compound & space group & method & volume [Å³/atom] & experimental value \\
\hline
Cs₃Mg(PH₂)₂(PO₄) & #4 & r2SCAN meta-GGA & 21.4 & - \\
aluminate sodalite Ca₄Al₆O₁₂S & - & r2SCAN meta-GGA & 16.0 & - \\
NaBaSb & #194 & r2SCAN+rVV10 & 34.5 & - \\
Ni31Si12 & P321 & r2SCAN meta-GGA & 10.7 & volume = 11.01 Å³/atom (diffraction) \\